When Mg2Cd2Se3Te (P3m1) is calculated with GGA-PBEsol, the bulk modulus B is 46 GPa.
When ordered NaIn$_{0.5}$Ga$_{0.5}$ (F-43m) is calculated with GGA-PBEsol, the bulk modulus B is 28 GPa.
When WC-type ZrS is calculated with DFT-LDA, the bulk modulus B is 163 GPa.
We ran MACE-MPA-0 (machine-learned potential) on ordered Mg$_{0.4}$Zn$_{0.6}$O (R3m) and found that its bulk modulus B is 124 GPa.
When SiC (P-6m2) is calculated with MACE-MPA-0 (machine-learned potential), the bulk modulus B is 142 GPa. In the lab, SiC (zinc-blende (B3, 3C), F-43m) shows a bulk modulus of 228 GPa (powder, 300 K, in situ synchrotron XRD).
When Cu$_6$PtCo (P-6m2) is calculated with PET-OMat-S (machine-learned potential), the bulk modulus B is 153 GPa.
We ran GGA-PBEsol on RbHSO$_4$ (P2$_1$/c) and found that its bulk modulus B is 15 GPa.
We ran GGA-PBE on SiGe (Cm) and found that its bulk modulus B is 75 GPa.